Simulation summary

DFT (PBEsol) gives Gd2Mo2O7 in Fd-3m (+0.5% uniaxial strain along [001]) a net magnetization of 1.64 Bohr magnetons per atom. In experiments on unstrained Gd2Mo2O7 (cubic pyrochlore, Fd-3m), the saturation moment per atom is 1.436 μB (powder, 2.5 K, magnetisation).

WC predicts that Co3Fe2Ni6Pt in Pm, monoclinic (+2% (010) biaxial strain) has a net magnetization of 1.22 Bohr magnetons per atom.

DFT (PBE) predicts that CrMoSi2 in P2_1, monoclinic (under biaxial strain of -2.4% in the (001) plane, other dimensions fixed) (remark: doubtful) has a net magnetization of 0.26 Bohr magnetons per atom.

DFT (PBE) predicts that ordered MnSe0.5Te0.5 in P-4m2, tetragonal (constrained to the Cd2SeTe lattice) has a net magnetization of 2.50 Bohr magnetons per atom.

PBE+U gives K6Mn2O5 in P4_2/mnm, tetragonal a net magnetization of 0.00 Bohr magnetons per atom.

DFT (r2SCAN) predicts that Cr6Mn5O16V in P1, triclinic has a net magnetization of 0.21 Bohr magnetons per atom.

DFT (PBEsol) predicts that B2Cr2Mn in P4/mbm, tetragonal (remark: not the ground state) has a net magnetization of 0.18 Bohr magnetons per atom.

WC gives Pd3Co3GeSi2 in P-6 a net magnetization of 0.20 Bohr magnetons per atom.

HSEsol predicts that Nd2NiO4 in I4/mmm (remark: not the ground state) has a net magnetization of 1.14 Bohr magnetons per atom.

r²SCAN+rVV10 predicts that Co3Fe in Pm-3m has a net magnetization of 2.03 Bohr magnetons per atom.

PBEsol+D3(BJ) predicts that B2Cu2O6Sr in I4/mcm, tetragonal (remark: not the ground state) has a net magnetization of 0.00 Bohr magnetons per atom.

WC predicts that Al2CoIr in P4/mmm, tetragonal has a net magnetization of 0.05 Bohr magnetons per atom.

DFT (LDA) gives Co6MoTa in P4/mmm, tetragonal (remark: doubtful) a net magnetization of 0.00 Bohr magnetons per atom.

DFT (PBE) predicts that FeGaSc in Amm2, orthorhombic has a net magnetization of 0.48 Bohr magnetons per atom.

PBE+rVV10L predicts that AlCuMn2 in Pmmm, orthorhombic (applied [010]–[100] shear of +1.5%) has a net magnetization of 1.35 Bohr magnetons per atom.

SCAN predicts that BiO6Sc2Ti in R32, rhombohedral has a net magnetization of 0.10 Bohr magnetons per atom.